Computed values

r2SCAN run on Nb₃Fe in #12 finished: magnetization M = 0.30 μB/atom
LDA run on MoFe₂Rh in #139 finished: magnetization M = 0.00 μB/atom
HSE06 run on FeRuPt₂ in #123 finished: magnetization M = 1.18 μB/atom
PBEsol run on Mn2Pb3Se2Te3 in R3m (remark: not the ground state) finished: magnetization M = 0.98 μB/atom
WC run on BaMn₂PAs in #107 finished: magnetization M = 0.60 μB/atom
HSE06 run on VMoF₆ in #148, [112̄0] axis strained uniaxially by +2.25% finished: magnetization M = 0.62 μB/atom
r2SCAN run on ScSbNi₂O₆ in #146, biaxially strained by -1.5% in the (112̄0) plane, cell otherwise fixed (remark: not the ground state) finished: magnetization M = 0.40 μB/atom
SCAN run on Mn₂CoSn in #216, ε_biax = -2% in the (111) plane (remark: doubtful: the run may have ended in a false, metastable or unconverged electronic or spin state) finished: magnetization M = 2.23 μB/atom [observed: unstrained Mn2CoSn (F-43m): saturation moment per atom 0.745 μB (polycrystal, 5 K, SQUID)]
vdW-DF2 run on CrGa₂O₄ in #164 finished: magnetization M = 0.49 μB/atom
HSE12s run on EuMn₂As₂ in #164 (remark: not the ground state) finished: magnetization M = 3.40 μB/atom
PBEsol+SOC run on Ni₃Ga in #221 finished: magnetization M = 0.18 μB/atom [observed: Ni3Ga (Pm-3m): saturation moment per atom 0.122 μB (doped with 1 at.% Fe; printed per Fe atom, magnetization)]
HSE06 run on NbMn4In in F-43m finished: magnetization M = 2.33 μB/atom
HSE06 run on Co3NiMn4 in Im-3m finished: magnetization M = 2.53 μB/atom
PBEsol+SOC run on CaRuO₄ in #88, ε_biax = +0.5% in the (001) plane finished: magnetization M = 0.00 μB/atom
OFR2 run on NbCoGa2 in P4/mmm finished: magnetization M = 0.13 μB/atom
r2SCAN run on Co₂Ni₃Ag in #123, ε_biax = -0.75% in the (001) plane finished: magnetization M = 0.99 μB/atom
r2SCAN run on MgCd₂CoO₄ in #160 (remark: not the ground state) finished: magnetization M = 0.38 μB/atom
PBEsol run on LiInMn₂Sn₂ in #74 (remark: doubtful: two programs disagree under PBEsol) finished: magnetization M = 0.83 μB/atom
r2SCAN run on Co₄NiAu in #123 finished: magnetization M = 1.39 μB/atom
PBEsol run on L12 Ni₃Pd finished: magnetization M = 0.61 μB/atom [observed: Ni0.75Pd0.25 (alloy, Fm-3m): saturation moment per atom 0.59 μB]
optB88-vdW run on Ca₄Pt₂FeNiN₂ in #139 finished: magnetization M = 0.15 μB/atom
PBEsol run on NaLa₂FeO₆ in #148 finished: magnetization M = 0.30 μB/atom
OFR2 run on Rb₂CrF₄ in #139 finished: magnetization M = 0.57 μB/atom
r2SCAN run on vanadium monoselenide in #194 (remark: not the ground state) finished: magnetization M = 1.50 μB/atom